| crystal | space group | system | experimental value | functional | mean atomic volume [Å^3/atom] |
|---|---|---|---|---|---|
| KTaO3 | Pm-3m | - | volume = 12.69 Å³/atom (298 K, diffraction) | BLYP | 13 |
| AlBrI2 | P-1 | - | - | r2SCAN+D3(BJ)+SOC | 39 |
| Cu2Zn3 | R-3m | - | - | r2SCAN+SOC | 13 |
| PtSnS₃Se | Cm | uniaxial [001] strain of +2% | - | HSE06+D3(BJ) | 21 |
| GaNaRb₂I₄ | P2/m | at 1 gigapascals | - | PET-MAD-S 1.6 (machine-learned potential) | 39 |
| TiMnRhPb | F-43m | - | - | MACE-MPA-0 (machine-learned potential) | 17 |
| HfTiSe4 | P2/m | - | - | vdW-DF2 | 27 |
| ZrAg₃KSe₄ | P4̄3m | - | - | AM05 | 29 |